First-principles data

compound & symmetry & system & functional & remark & result & lab value \\
\hline
CrNbO4 & I-4m2 & +1% biaxial strain in the (110) plane, other dimensions held & PBEsol & - & density of states N(E) averaged over approximately E$_F$ ± 0.2 eV 0.144 states/eV per atom; electron spin polarization in an energy window around E$_F$ 72.10 %; E(ε) − E(0) 2.432 meV per atom; mean in-plane stress (negative in compression) 3.592 GPa & - \\
rutile SnO$_2$ & #136 & - & PBE & - & average volume per atom 13 Å^3/atom & volume 11.92 Å³/atom (diffraction) \\
tetragonal Zn$_5$Se$_4$Te & #119 & - & r2SCAN & - & average volume per atom 24 Å^3/atom & - \\
cubic SrTiO$_3$ & #221 & -0.5% biaxial strain parallel to (001) & GW (G0W0@PBE) & - & calculated direct gap E$_g$,dir 3.588 eV & unstrained SrTiO3 (cubic perovskite, Pm-3m): smallest direct gap 3.75 eV \\
hexagonal SiSn & #186 & - & PBEsol & - & average volume per atom 27 Å^3/atom & - \\
rhombohedral Ag$_5$NCl$_2$ & #166 & - & PBE & - & formation energy per atom 0.2 eV per atom & - \\
cubic BN & #216 & at p = 3 GPa & GW (G0W0@LDA) & - & calculated band-gap energy 6.3 eV & BN (zincblende, F-43m) at ambient pressure: band gap 6.4 eV (300 K) \\
BaEuZr2O6 & P4/mmm & - & PBEsol & - & mass per unit volume 6.568 g/cm^3; mean nearest-neighbour (NN) spacing 2.247 Å; a-axis lattice constant 5.879 Å; lattice parameter c 4.152 Å; mean distance between the zirconium site and the 6 closest atoms 2.078 Å & - \\
orthorhombic CsPbIClBr & #47 & - & MACE-MPA-0 (machine-learned potential) & - & formation energy per atom -1.4 eV per atom & - \\
defect chalcopyrite CdGa$_2$Se$_4$ & #82 & +1.5% biaxial strain parallel to (001) & mBJ & doubtful & harmonic average of the effective mass of holes over crystal directions 1.344 m0 & - \\
rhombohedral MoRe$_3$S$_4$Te$_4$ & #160 & +1.5% biaxial strain parallel to (0001) & PBE & - & a-axis lattice constant 7.278 Å; lattice parameter c 17.69 Å; mass per unit volume 7.936 g/cm^3; mean nearest-neighbour (NN) spacing 2.515 Å; shortest S–neighbor distance in the first coordination shell 2.349 Å; maximum distance from S to its first-shell neighbors 2.357 Å & - \\
orthorhombic GaBNP & #31 & - & r2SCAN & - & formation energy per atom -0.5 eV per atom & - \\
tetragonal In$_4$P$_3$As & #121 & - & PET-OMAD-S (machine-learned potential) & - & elastic stiffness c44 40.82 GPa; Poisson's ratio (Hill) 0.290; calculated Vickers hardness (empirical relation) 4.551 GPa; v$_L$ (polycrystal) 4.522 km s⁻¹; speed of sound (shear waves, polycrystal) 2.458 km s⁻¹; elastic Debye temperature θ$_D$ 275.2 K & - \\
trigonal Zr$_4$S$_3$Se$_5$ & #156 & - & PBE & - & calculated direct gap E$_g$,dir 0.933 eV & - \\
cubic perovskite PbZrO$_3$ & - & - & PBEsol & - & lowest q = 0 optical phonon frequency ν$_{opt}$ (minus sign if imaginary) -133.4 cm⁻¹; relative permittivity ε$_r$ (electronic contribution, averaged over directions) 6.954 & PbZrO3 (Pbam): electronic permittivity 4.8 \\
orthorhombic Sc$_3$TaO$_7$ & #20 & +0.8% biaxial strain parallel to (010) & PBEsol & - & a-axis lattice constant 7.262 Å; b-axis length 9.947 Å; lattice parameter c 7.121 Å; mass per unit volume 5.524 g/cm^3; mean nearest-neighbour (NN) spacing 2.018 Å; shortest Sc–neighbor distance in the first coordination shell 2.053 Å & - \\
trigonal In$_4$Ga$_4$P$_3$As$_5$ & #156 & - & MACE-MPA-0 (machine-learned potential) & - & elastic stiffness c44 23.90 GPa; Poisson's ratio (Hill) 0.303; calculated Vickers hardness (empirical relation) 4.065 GPa; v$_L$ (polycrystal) 4.418 km s⁻¹; speed of sound (shear waves, polycrystal) 2.350 km s⁻¹; elastic Debye temperature θ$_D$ 265.0 K & - \\
monoclinic CuAlCl$_2$Br$_2$ & #8 & [010] axis strained by +2%, remaining dimensions unchanged & LDA & - & electron effective mass m* 0.37 m0 & - \\
W4S7Se & P3m1 & +2.4% biaxial strain in the (0001) plane, other dimensions held & PBE+D3(BJ) & - & E(ε) − E(0) 17.99 meV per atom; mean in-plane stress (negative in compression) 6.460 GPa & - \\
LiNbTeO6 & R3 & - & PET-OMat-S (machine-learned potential) & - & average volume per atom 12 Å^3/atom & - \\
rhombohedral FeMg$_3$S$_8$ & #148 & - & MACE-MPA-0 (machine-learned potential) & without LO-TO splitting & top zone-centre optical mode 512 cm⁻¹ & - \\
cubic Au$_3$Cd & #221 & at p = 3 GPa & AM05 & - & calculated band-gap energy 0.0 eV & - \\
hexagonal V$_6$PbGe & #187 & - & TPSS & doubtful: it includes the strain energy of another functional's geometry & formation energy per atom 0.0 eV per atom & - \\
rhombohedral Ga$_2$CS & #160 & - & r²SCAN+D3(BJ) & - & average volume per atom 16 Å^3/atom & - \\
PtCo5Al2 & R-3m & - & PET-OMat-S (machine-learned potential) & - & elastic stiffness c44 46.32 GPa; Poisson's ratio (Hill) 0.400; v$_L$ (polycrystal) 5.071 km s⁻¹; speed of sound (shear waves, polycrystal) 2.070 km s⁻¹; elastic Debye temperature θ$_D$ 303.8 K & - \\
Mo2VSnS8 & P-6m2 & - & LDA & - & density of states N(E) averaged over approximately E$_F$ ± 0.4 eV 0.267 states/eV per atom; electron spin polarization in an energy window around E$_F$ -9.45 %; highest spin magnetic moment among all atomic sites 0.437 μB & - \\
hexagonal Mn$_3$Fe$_3$Sn$_2$ & #187 & - & LDA & - & net spin moment 1.3 μB per atom & - \\
cubic Mg$_3$CdO$_4$ & #221 & - & PBEsol & - & average volume per atom 11 Å^3/atom & - \\
orthorhombic Ga$_4$P$_3$As & #38 & +2.25% axial strain in the [100] direction & GW (G0W0@PBE) & - & calculated direct gap E$_g$,dir 1.764 eV & - \\
tetragonal LiInO$_2$ & - & -1% axial strain in the [001] direction & LDA (VWN) & - & calculated band-gap energy 2.0 eV & unstrained LiInO2 (tetragonal, I41/amd): band gap 4.0 eV (powder, UV-vis diffuse reflectance) \\
trigonal V$_2$SSe$_3$ & #156 & +2% biaxial strain parallel to (0001) & LDA & - & average volume per atom 19 Å^3/atom & - \\
tetragonal CaLaScO$_4$ & #107 & - & r2SCAN & - & formation energy per atom -3.0 eV per atom & - \\